Simulation summary

| crystal | space group | system | theory | remark | result | experimental value |
|---|---|---|---|---|---|---|
| bismuth aluminum oxide BiAl3O6 | #146 | Ge-on-Bi substitution, substitution level 1/4 | PBE+D3(BJ) | doubtful: it includes the strain energy of another functional's geometry | substitutional energy 0.50 eV | - |
| NiPtGeSi | #11 | neutral Pt vacancy, pure-element reservoirs, 32-atom supercell | PET-OMat-S (machine-learned potential) | - | formation energy 2.04 eV | - |
| Sn2Ge4Se3Te3 | #8 | - | PBEsol | - | lattice parameter a 7.130 angstrom; unit-cell parameter b 12.49 angstrom; unit-cell parameter c 7.354 angstrom | - |
| B2 FeCo | - | - | PBE | - | electronic density of states near the Fermi level (within about 0.2 eV) 0.652 states/eV per atom; average Fermi velocity 3.660 10⁵ m/s; spin polarization around the Fermi energy -54.93 %; largest local magnetic moment (spin contribution) 2.830 Bohr magnetons | ordered moment = 2.9 μB (for Fe) |
| 3C-SiC | - | (110) face, 6.2 Å layer with hydrogen surface passivation | PBEsol+D3 | - | electron affinity χ 2.64 eV | - |
| titanium molybdenum selenide TiMoSe4 | #51 | 2D form, 2L | PBE+D3(BJ) | - | mean distance to the closest neighbouring atom 2.531 angstrom; vertical distance between the top and bottom atoms 9.626 angstrom; average interlayer spacing 6.277 angstrom | - |
| LiZnP | F-43m | (110) surface, 6.1 Å film | PBE0@PBE | - | calculated electronic band gap 2.25 eV | bulk LiZnP (F-43m): band gap = 2.04 eV (optical measurement at room temperature) |
| intermetallic Mo6IrPt | #200 | neutral Ir vacancy, pure-element reservoirs, 32-atom supercell | PBEsol | - | formation energy 3.29 eV | - |